DFT results

Experimentally, BaZrS3 (Pnma) has a band gap of 1.81 eV (distorted perovskite, ceramic, 300 K, photoluminescence) and a band gap of 1.73 eV (perovskite, direct, UV-Vis and photoluminescence). r2SCANh predicts that orthorhombic perovskite barium zirconium sulfide has a calculated smallest valence-to-conduction band separation at the same k-point of 1.88 eV, a calculated E_gap with SO coupling of 1.83 eV, a mass per unit volume of 4.30 g/cc and a formation energy with respect to competing phases of -24 meV/atom.
r2SCAN gives tetragonal CN2Ti6 [P42/mnm] a G-modulus of 131 GPa and a Young modulus of 324 GPa.
r2SCAN predicts that the (102) tetragonal Al6PdSr surface [P4/mmm] has a molecular H2 adsorption energy (DFT, r2SCAN) of -0.09 eV.
r2SCAN gives v_{O}^{0} in 6H-strontium manganite (oxygen chemical potential at its upper limit) an E_form of 2.77 eV.
r2SCAN+rVV10 predicts that orthorhombic GdGeIr [Pnma] has a G-modulus of 63 GPa and a Young modulus of 166 GPa.
HSE06 gives triclinic F48Ga7Ta8Tc [P1] a calculated smallest valence-to-conduction band separation at the same k-point of 1.81 eV.
r2SCAN+rVV10 predicts that orthorhombic InTe4Y5 [Immm] has a magnetic moment of 0.00 μB per atom.
r2SCAN+U ΔSCF, scaled to measurement predicts that tetragonal tristrontium aluminate (Sr3Al2O6) [I4/mmm] has an estimated lowest 4f→5d absorption energy of Ce³⁺ of 1.86 eV.